WMoN (I-4m2)
functional: DFT-r2SCAN
density of states within about 0.2 eV of the Fermi energy: 0.590 states/eV per atom

hcp Ni (P63/mmc), -2.4% biaxial strain in the (11-20) plane, other dimensions held
functional: DFT-PBE
density of states within about 0.2 eV of the Fermi energy: 1.878 states/eV per atom
average electron speed at the Fermi level: 2.231 10⁵ m/s
electron spin polarization in an energy window around EF: -82.57 %
maximum site-projected spin moment: 0.666 Bohr magnetons
experiment: unstrained Ni (Fm-3m): ordered moment = 0.62 μB (for Ni, neutron scattering)

AgCuAl3 (Cm)
functional: DFT-r2SCAN
density of states within about 0.2 eV of the Fermi energy: 0.294 states/eV per atom

face-centered cubic iridium
functional: DFT-r2SCAN
density of states within about 0.2 eV of the Fermi energy: 0.887 states/eV per atom
average electron speed at the Fermi level: 8.043 10⁵ m/s

W-Mo-Co-Al compound WMoCo2Al4 (Pmm2), +0.5% equibiaxial strain in (001)
functional: vdW-DF-cx
remark: not the ground state
density of states within about 0.2 eV of the Fermi energy: 0.847 states/eV per atom
electron spin polarization in an energy window around EF: 4.76 %
maximum site-projected spin moment: 0.631 Bohr magnetons

rhombohedral vanadium trioxide, +2% axial strain in the [1-100] direction
functional: DFT-r2SCAN
density of states within about 0.2 eV of the Fermi energy: 0.517 states/eV per atom
maximum site-projected spin moment: 1.332 Bohr magnetons
experiment: unstrained V2O3 (R-3c): ordered moment = 1.2 μB (for V)

CaCu5-type LaCu5 (P6/mmm)
functional: DFT-PBEsol
density of states within about 0.2 eV of the Fermi energy: 0.682 states/eV per atom

CSi7 (Amm2)
functional: DFT (LDA)
density of states within about 0.2 eV of the Fermi energy: 0.085 states/eV per atom

PdNiGe2 (palladium nickel germanide) (Pmn21)
functional: LAK
density of states within about 0.2 eV of the Fermi energy: 0.290 states/eV per atom

CuSbSe2 (copper antimony diselenide) (R3m)
functional: DFT-PBE
density of states within about 0.2 eV of the Fermi energy: 0.453 states/eV per atom
average electron speed at the Fermi level: 3.707 10⁵ m/s

RbScNiN2 (rubidium scandium nickel nitride) (P-4m2)
functional: DFT-PBE
density of states within about 0.2 eV of the Fermi energy: 0.186 states/eV per atom

InBP2 (R3m)
functional: DFT (LDA)
density of states within about 0.2 eV of the Fermi energy: 0.098 states/eV per atom
G_VRH: 44.28 GPa
Young's modulus (Voigt–Reuss–Hill average): 114.2 GPa
second-order elastic constant C11: 125.1 GPa
second-order elastic constant C12: 50.43 GPa
second-order elastic constant C13: 64.94 GPa